DFT results

Calculations on a neutral vacant magnesium site (Va(Mg)) (site 3 of 3) in MgO2Zn (space group #156) (36-atom cell, from the pure elements) with GGA-PBE yield an E_f of 8.18 eV.
Calculations on N substituting for O (next to 2 Sn) in Ba2ZrSnO6 (space group P4/mmm) (16.7% N) with r2SCAN meta-GGA (remark: doubtful) yield a largest single-site spin moment (m_max) of 0.610 Bohr magnetons.
With GGA-PBEsol, we obtain for a thin film exposing the (110) face of aluminum arsenide (AlAs) (about 14 Å thick, with P for the outermost As) an ionization potential of 5.43 eV.
With HSE06@PBE, we obtain for BeZnO2 (space group I-42d) a calculated electronic band gap of 4.47 eV.
Calculations on a (001)-oriented surface of gamma-lithium aluminum oxide (9.4 Å film) with HSE06@PBE yield an ionization potential of 7.67 eV.
With GGA-PBEsol, we obtain for a (010)-oriented surface of NbTa (space group #65) (7.0 Å film) a surface energy σ of 2.47 J/m^2.
Calculations on Hf substituting for Ta in Ta2NbN3 (space group R32) (1 in 8) with r2SCAN meta-GGA yield an a-axis lattice constant of 5.114 Å, a c-axis length of 8.649 Å, a mean dopant–neighbour distance over the 6 closest atoms of 2.260 Å and a relative change in volume per atom of 0.753 %.
Calculations on a (001)-oriented surface of BaHgPb (space group #12) (12.2 Å film) with GGA-PBEsol yield a calculated electronic band gap of 0.00 eV.
Calculations on AlB3N2P2 (space group #8) with PBE+D3 (remark: doubtful: it includes the strain energy of another functional's geometry) yield a ΔHf of -0.53 eV/atom.
Calculations on the (100) surface of orthorhombic PtSi (space group Pnma) (11.2 Å film) with PET-OMAD-S (machine-learned potential) yield a surface energy σ of 1.63 J/m^2.
With PET-MAD-S 1.6 (machine-learned potential), we obtain for In4NP3 (space group #215) an average volume per atom of 22.8 Å³/atom.
With GGA-PBE, we obtain for a (11-20)-oriented surface of Sb3ScSeTe2 (space group #160) (6.2 Å film) a surface energy σ of 0.11 J/m^2.
With GGA-PBEsol, we obtain for the (11-20) surface of GaAlNP (space group P3m1) (5.2 Å film) a surface energy σ of 0.75 J/m^2.
As measured, HfSiO4 (I41/amd) has a volume of 10.73 Å³/atom (diffraction). Calculations on HfSiO4 (space group Cmmm) with GGA-PBEsol yield an average volume per atom of 10.2 Å³/atom.
With HSE06 hybrid DFT, we obtain for BiIr2NbS8 (space group #31) a calculated electronic band gap of 0.66 eV.
With GGA-PBE, we obtain for GaIn2N6Sc3 (space group #10) (remark: doubtful: it includes the strain energy of another functional's geometry) a ΔHf of -0.78 eV/atom.